Simulation summary

Crystal & Symmetry & Theory & Bulk modulus B [GPa] & measured \\
\hline
wurtzite ZnS & P6₃mc & B3LYP & 68 & bulk modulus = 76.4 GPa (single crystal) \\
rutile GeO₂ & P4₂/mnm & revPBE & 187 & bulk modulus = 250 GPa (rutile type) \\
1T-VSe₂ & - & optB88-vdW & 38 & bulk modulus = 46.5 GPa (1T trigonal, 300 K, high-pressure powder x-ray diffraction) \\
KCN & Pmmn & optB88-vdW, Reuss's bound, as under hydrostatic pressure & 18 & KCN (cubic, Fm-3m): bulk modulus = 14.3 GPa (single crystal, 298 K, derived from single-crystal elastic constants) \\